First-principles data

crystal, space group, theory, volume [Å³/atom], experiment
YGa3N4, Cm, r2SCAN, 13, -
MgZrO3, R-3, r2SCAN, 12, -
In2AlP3, No. 44, r2SCAN, 24, -
Fe3Ge2, P-6m2, r2SCAN, 14, -
Sc2N, No. 166, r2SCAN, 16, -
ZnBe2Te3, No. 44, r2SCAN, 25, -
U2IrC2, No. 139, r2SCAN, 15, volume = 15.12 Å³/atom (diffraction)
Sr3Au2, No. 148, r2SCAN, 33, volume = 32.59 Å³/atom (diffraction)
In2SiO5, No. 58, PBE0, 14, -
CaGeTe2, Pm, HSE06, 31, -
BaMnP2O7, P-1, r²SCAN+U, 13, -
Cu8Be, No. 139, r2SCAN, 11, -
AgCuZnSiTe4, I-4, r²SCAN+rVV10, 28, -
Eu3Si6O9N4, P3, r2SCAN, 13, -
Sr-åkermanite (Sr2MgSi2O7), P-421m, r2SCAN, 14, "volume = 13.81 Å³/atom (293 K, diffraction)"
La5B2O2N4, No. 12, PBEsol, 15, -